GGA-PBE gives Si substituting for N (next to 3 Al and 3 Y) in Y2ScAlN4 (space group R-3m) (1 in 16) a length of lattice vector a of 3.390 Å, a unit-cell parameter c of 32.36 Å, an average distance from the dopant site to its 6 nearest neighbors of 2.543 Å and a relative change in volume per atom of 8.356 %.
GGA-PBEsol predicts that Al2 As3 B1 (space group P3m1) has a length of lattice vector a of 3.801 Å and a unit-cell parameter c of 9.506 Å.
r2SCAN meta-GGA gives C3 Ge5 (space group P-43m) a length of lattice vector a of 4.866 Å.
r2SCAN+D3(BJ) predicts that Mo3 Nb1 S4 Se4 (space group Pm) has a length of lattice vector a of 5.673 Å, a length of lattice vector b of 3.278 Å and a unit-cell parameter c of 12.60 Å.
GGA-PBEsol gives phosphorus substituting for sulfur (P_{S}) in S1 Sb2 Se1 Te1 (space group P-1) (1 in 6) a length of lattice vector a of 4.024 Å, a length of lattice vector b of 6.985 Å, a unit-cell parameter c of 10.12 Å, an average distance from the dopant site to its 3 nearest neighbors of 2.627 Å and a relative change in volume per atom of -1.955 %.
GGA-PBE predicts that lanthanum aluminum germanide (LaAlGe) (space group I4_1md) has a length of lattice vector a of 4.370 Å, a unit-cell parameter c of 14.86 Å, a theoretical density of 5.583 g/cc, a nearest-neighbor distance averaged over all atoms of 2.753 Å and a minimum interatomic distance of 2.479 Å. In the lab, LaAlGe (I41md) shows a = 4.334, c = 14.81 Å (LaPtSi-type tetragonal, single crystal, 250 K, single-crystal x-ray diffraction).
GGA-PBEsol predicts that mercury substituting for indium (Hg_{In}) in In1 N4 Sc3 (space group I4/mmm) (1 in 4) has a length of lattice vector a of 4.506 Å, a unit-cell parameter c of 9.125 Å, an average distance from the dopant site to its 6 nearest neighbors of 2.351 Å and a relative change in volume per atom of 0.502 %.
GGA-PBEsol predicts that sulfur substituting for chlorine (S_{Cl}) in orthorhombic calcium chloride (space group Pnnm) (6.25% S) has a length of lattice vector a of 6.172 Å, a length of lattice vector b of 6.438 Å, a unit-cell parameter c of 4.126 Å, an average distance from the dopant site to its 3 nearest neighbors of 2.779 Å and a relative change in volume per atom of -0.182 %.
GGA-PBE gives KNbO2S (space group P4mm) a length of lattice vector a of 3.847 Å and a unit-cell parameter c of 6.396 Å.
GGA-PBEsol gives a (100) film of ZrO2 (about 7 Å thick) a length of lattice vector a of 3.585 Å, a length of lattice vector b of 5.178 Å, a nearest-neighbor distance averaged over all atoms of 2.012 Å and a distance between the outermost atomic planes of 5.678 Å.
GGA-PBEsol gives selenium substituting for antimony (Se_{Sb}) (next to 1 Ge and 3 Sn) in Ge1 Sb2 Sn1 (space group R3m) (25% Se) a length of lattice vector a of 4.876 Å, a unit-cell parameter c of 17.43 Å, an average distance from the dopant site to its 4 nearest neighbors of 2.741 Å and a relative change in volume per atom of -4.530 %.
r2SCAN meta-GGA gives silicon substituting for aluminum (Si_{Al}) (next to 3 As and 1 Sb) in Al4 As3 Ga1 Sb2 (space group Cm) (1 in 12) a length of lattice vector a of 7.184 Å, a length of lattice vector b of 20.65 Å, a unit-cell parameter c of 4.205 Å, an average distance from the dopant site to its 4 nearest neighbors of 2.499 Å and a relative change in volume per atom of 0.016 %.